Calculated properties

DFT (PBE) gives CsCl-type TiRu (-1.6% isotropic strain within the (001) plane) a volume of 14 Å³ per atom. When unstrained TiRu (Pm-3m) is measured, the volume is 14.47 Å³/atom (diffraction).
r2SCAN meta-GGA gives Sb (space group No. 65) a volume of 29 Å³ per atom. In experiments on Sb (R-3m), the volume is 30.20 Å³/atom (diffraction).
DFT (PBEsol) predicts that cesium lead tin iodide (Cs2PbSnI6) (space group No. 83) (-3% isotropic strain within the (001) plane) has a volume of 44 Å³ per atom.
SevenNet-0+D3(BJ) (machine-learned potential) gives ordered Ge0.25Si0.75O2 (space group No. 65) a volume of 8 Å³ per atom.
PET-OMat-S (machine-learned potential) predicts that ordered Sc0.5In0.5N (space group No. 59) has a volume of 12 Å³ per atom.
PET-OMat-S (machine-learned potential) gives MnNbSi2 (space group P21) a volume of 14 Å³ per atom.
PBE+U gives rubidium nickel oxide (Rb3Ni2O4) (space group No. 9) a volume of 17 Å³ per atom.
PBE+D3(BJ) gives Al2NP (space group P3m1) a volume of 13 Å³ per atom.
PET-OMat-S (machine-learned potential) gives ErNbC2 (space group R-3m) a volume of 13 Å³ per atom.
SevenNet-l3i5+D3(BJ) (machine-learned potential) predicts that PbCd4S4Se (space group No. 119) (+1.5% isotropic strain within the (100) plane) has a volume of 28 Å³ per atom.
DFT (PBE) gives platinum cobalt oxide (PtCoO2) (space group No. 166) a volume of 11 Å³ per atom.
r2SCAN meta-GGA gives cubic perovskite BaRuO3 (space group Pm-3m) a volume of 13 Å³ per atom. Experimentally, BaRuO3 (R-3m) has a volume of 13.78 Å³/atom (diffraction).
DFT (PBEsol) predicts that Ga3AlAs4 (space group I-42m) has a volume of 23 Å³ per atom.
Stillinger-Weber (force field) predicts that ordered Cd0.5Zn0.5S (space group No. 156) (P3m1 site ordering, fraction of unlike pairs = 38%) has a volume of 22 Å³ per atom.
LAK gives magnesium lanthanum oxide (MgLa2O4) (space group No. 139) a volume of 14 Å³ per atom.
PET-MAD-S 1.6 (machine-learned potential) gives Mg6S5Se (space group No. 156) a volume of 23 Å³ per atom.
DFT (PBEsol) predicts that magnesium lead zinc telluride (MgPb3Zn2Te6) (space group No. 156) has a volume of 36 Å³ per atom.
MACE-MPA-0+D3(BJ) (machine-learned potential) gives GaB3N3P (space group No. 8) a volume of 11 Å³ per atom.
PW91 predicts that cadmium arsenide (CdAs2) (space group No. 98) has a volume of 27 Å³ per atom.
rigid-ion Morse (force field) gives rhombohedral BaTiO3 (+2% isotropic strain within the (0001) plane) (remark: doubtful) a volume of 13 Å³ per atom. In experiments on unstrained BaTiO3 (R3m), the volume is 12.83 Å³/atom (diffraction).
DFT (PBE) gives ordered Hf0.25Zr0.5Ti0.25Si (space group No. 6) ([001] axis strained uniaxially by -2%) a volume of 17 Å³ per atom.
MACE-MPA-0 (machine-learned potential) predicts that intermetallic Ni2CuAl3 (space group No. 6) (+0.75% isotropic strain within the (100) plane) has a volume of 13 Å³ per atom.
DFT-LDA predicts that scheelite-type CaMoO4 (space group No. 88) has a volume of 12 Å³ per atom. In experiments on it, the volume is 12.99 Å³/atom (298 K, diffraction).
PET-OMAD-S (machine-learned potential) predicts that thallium barium copper oxide (Tl2Ba2CuO6) (space group No. 139) (+1.5% isotropic strain within the (100) plane) has a volume of 16 Å³ per atom. As measured, unstrained Tl2Ba2CuO6 (Cmce) has a volume of 15.87 Å³/atom (diffraction).
PBE+U predicts that Cd2SbVO6 (space group No. 36) has a volume of 14 Å³ per atom.
DFT (PBEsol) predicts that wurtzite InAs (space group No. 186) (-1% isotropic strain within the (0001) plane) has a volume of 28 Å³ per atom. Experimentally, unstrained InAs (F-43m) has a volume of 27.79 Å³/atom (diffraction).
MACE-MPA-0+D3(BJ) (machine-learned potential) predicts that ordered Mg0.5Zn0.5O (space group No. 31) has a volume of 12 Å³ per atom.
PW91 gives In2NS (space group No. 166) a volume of 18 Å³ per atom.
PW91 predicts that ordered Cd0.25Mg0.75Se0.25Te0.75 (space group No. 123) has a volume of 26 Å³ per atom.
MACE-MPA-0 (machine-learned potential) predicts that ZnCdTe2 (space group R3m) (+1.5% biaxial strain in the (0001) plane) has a volume of 34 Å³ per atom.
DFT (PBEsol) gives ordered PbS0.2Te0.8 (space group No. 160) a volume of 42 Å³ per atom.
MACE-MPA-0 (machine-learned potential) gives niobium tantalum carbide (NbTa2C3) (space group No. 164) a volume of 11 Å³ per atom.